Simulation summary

Q: What does r2SCAN give for a Cd atom occupying an Al lattice site (next to 1 N) in Al<sub>3</sub>N<sub>2</sub>P [P3m1] (doped with 8.33% cadmium)?
A: The density of states within about 0.4 eV of the Fermi energy is 0.126 states/eV per atom.

Q: What does PBEsol give for a (0001)-oriented surface of hexagonal Na<sub>3</sub>Bi [P6<sub>3</sub>/mmc] (t<sub>film</sub> = 4.8 Å)?
A: The electron affinity is 2.60 eV.

Task: estimate the HSE06 result for Pb<sub>2</sub>HfTiO<sub>6</sub> [P4mm].
Answer: calculated maximum gap around the Fermi energy 3.509 eV and calculated ε(lowest unoccupied) − ε(highest occupied) 3.509 eV

Q: What does LDA give for a neutral native N interstitial in TiN [I4/mmm] (-4.5% biaxial strain in the (001) plane, 32-atom supercell)?
A: The largest atomic shift in the host crystal is 0.623 Å.

Experimentally, GaP (F-43m) has a band gap of 2.24 eV (p-type).
Q: What does HSE06@PBE give for the neutral O interstitial in zinc blende GaP (cell size N<sub>atoms</sub> = 32)?
A: The calculated maximum gap around the Fermi energy is 2.050 eV and the calculated ε(lowest unoccupied) − ε(highest occupied) is 2.050 eV.

Task: estimate the PBEsol result for ZnCdTiSnO<sub>6</sub> [R3].
Answer: effective mass of electrons 0.36 mₑ

Task: estimate the r2SCAN result for a neutral Na vacancy in Na2PtC2 [P-3m1] (30-atom cell, from the pure elements).
Answer: E<sub>form</sub> 2.32 eV

Task: estimate the optB88-vdW result for a (10-10)-oriented surface of LiSbTe<sub>2</sub> [P-3m1] (t<sub>film</sub> = 3.7 Å).
Answer: surface energy 0.52 J/m²

Task: estimate the PBE result for MgZnSiGeO<sub>6</sub> [R3].
Answer: C44 54.90 GPa, Γ-point frequency of the computational cell's topmost phonon branch 704.0 cm^-1, alloy formation enthalpy from the R3 parent compounds MgZnGe<sub>2</sub>O<sub>6</sub> and MgZnSi<sub>2</sub>O<sub>6</sub> 6.267 meV atom⁻¹, isotropic Poisson ratio (VRH) 0.288, polycrystalline P-wave velocity 7.622 km s⁻¹ and transverse acoustic velocity v<sub>T</sub> in polycrystalline form 4.157 km s⁻¹

Task: estimate the revPBE result for a (111) thin film of In (~9 Å thick, outermost In replaced by Sb) (remark: doubtful).
Answer: density of states at the Fermi level 0.387 states/eV per atom

Q: What does LDA give for a neutral Mo monovacancy (site 1 of 2) in WMoS<sub>3</sub>Te [Imm2] (24-atom supercell, referenced to the pure elements) (remark: doubtful: it includes the strain energy of another functional's geometry)?
A: The E<sub>form</sub> is 6.81 eV.

Task: estimate the r2SCAN result for Ta substituting for Zr (site 2 of 2) in Zr2GeSiO8 [I-4] (1 in 4) (remark: doubtful: it includes the strain energy of another functional's geometry).
Answer: energy of substitution 3.56 eV

Q: What does rev-vdW-DF2 give for a free-standing 2D crystal of graphite (C) [P6<sub>3</sub>/mmc] (2-layer slab) (remark: doubtful: differences from other cells or methods may come from unequal k-meshes, smearings or other settings)?
A: The cleaving energy is 0.39 J/m².

Task: estimate the PET-OMat-S (machine-learned potential) result for WGe [P2<sub>1</sub>3].
Answer: formation energy from the elements 0.12 eV/atom

Q: What does r2SCAN give for a (11-20)-oriented surface of α-NaFeO<sub>2</sub> [R-3m] (t<sub>film</sub> = 7.6 Å) (remark: not the ground state; doubtful: so small a gap may close between the k-points)?
A: The calculated bandgap energy is 0.02 eV.

Q: What does PBE give for a sheet of Hf3S5Se?
A: The unit-cell edge length a is 3.676 Å, the length of lattice vector b is 9.702 Å, the average nearest-neighbor distance ⟨d<sub>NN</sub>⟩ is 2.566 Å, the z<sub>max</sub> − z<sub>min</sub> of the atomic positions is 3.097 Å and the average distance from Se to its 3 nearest neighbors is 2.691 Å.

Q: What does PBE give for a Ga atom occupying a Si lattice site in CsCl-type RuSi [Pm-3m] (1/16 substitution)?
A: The energy of substitution is 0.40 eV.

Task: estimate the PBE result for a (010)-oriented surface of TaNbP<sub>2</sub> [Imm2] (t<sub>film</sub> = 8.4 Å).
Answer: average nearest-neighbor distance ⟨d<sub>NN</sub>⟩ 2.474 Å, film thickness t from the outermost nuclear positions 6.726 Å and shortest nearest-neighbor distance 2.384 Å

Task: estimate the r2SCAN+rVV10 result for an Al atom occupying a Ge lattice site in Li<sub>4</sub>GeS<sub>3</sub>O [Cmc2<sub>1</sub>] (1/4 substitution) (remark: doubtful).
Answer: total magnetization of the cell 0.331 μ_B and max. atomic spin moment m<sub>s</sub> 0.043 μ_B

Q: What does PBEsol give for InAu<sub>2</sub>Bi [P-6m2]?
A: The formation energy from the elements is -0.15 eV/atom.

Q: What does PBEsol give for a neutral Si monovacancy in CoNi<sub>3</sub>Si<sub>8</sub> [Pm-3m] (24-atom supercell, referenced to the pure elements)?
A: The E<sub>form</sub> is 1.75 eV.

Q: What does PBE give for a (11-20)-oriented surface of AlB<sub>2</sub>P<sub>3</sub> [P3m1] (t<sub>film</sub> = 6.8 Å)?
A: The valence band maximum below the vacuum level is 5.39 eV.

Q: What does PBEsol give for a (11-20)-oriented surface of InBNAs [R3m] (t<sub>film</sub> = 5.2 Å)?
A: The density of states within about 0.2 eV of the Fermi energy is 0.126 states/eV per atom.

Task: estimate the PBE result for Si<sub>4</sub>GeC<sub>3</sub> [P-43m].
Answer: cell volume per atom 13.0 A^3/atom

Q: What does r2SCAN+D4 give for a neutral Na vacancy in NaNCO [R3m] (52-atom cell)?
A: The total magnetization of the cell is 1 μ_B and the max. atomic spin moment m<sub>s</sub> is 0.040 μ_B.

Task: estimate the PBEsol result for a (100)-oriented surface of Al<sub>5</sub>P<sub>2</sub>As<sub>3</sub> [Imm2] (t<sub>film</sub> = 5.9 Å).
Answer: surface energy 0.93 J/m²

Task: estimate the MACE-MPA-0 (machine-learned potential) result for Li<sub>2</sub>TiO<sub>3</sub> [C2/c].
Answer: cell volume per atom 9.0 A^3/atom

Task: estimate the PET-MAD-S 1.6 (machine-learned potential) result for SnPb<sub>3</sub>Ge<sub>4</sub> [Amm2].
Answer: G<sub>H</sub> 18.96 GPa, Young's modulus (Voigt–Reuss–Hill average) 50.07 GPa, Γ-point frequency of the computational cell's topmost phonon branch 209.0 cm^-1, isotropic Poisson ratio (VRH) 0.321, polycrystalline P-wave velocity 3.247 km s⁻¹ and transverse acoustic velocity v<sub>T</sub> in polycrystalline form 1.669 km s⁻¹

Task: estimate the PBEsol result for a neutral Si antisite on the C site (next to 3 Hf and 1 Si) in HfSiC<sub>2</sub> [R3m] (28-atom supercell, referenced to the pure elements) (remark: doubtful: a label or description may not fit the structure that was computed).
Answer: E<sub>form</sub> 1.60 eV

Experimentally, GeO2 (P3121) has a volume of 13.53 Å³/atom (diffraction).
Task: estimate the PBEsol+SOC result for alpha-quartz GeO<sub>2</sub>.
Answer: cell volume per atom 13.6 A^3/atom

Q: What does PBE give for BAlAsSb [R3m]?
A: The calculated E<sub>g</sub>^dir is 1.081 eV.

Q: What does PBE+D3(BJ) give for a sheet of CdGeI4 [Pm] (3 layers)?
A: The average nearest-neighbor distance ⟨d<sub>NN</sub>⟩ is 3.002 Å, the z<sub>max</sub> − z<sub>min</sub> of the atomic positions is 17.30 Å and the average interlayer spacing is 6.886 Å.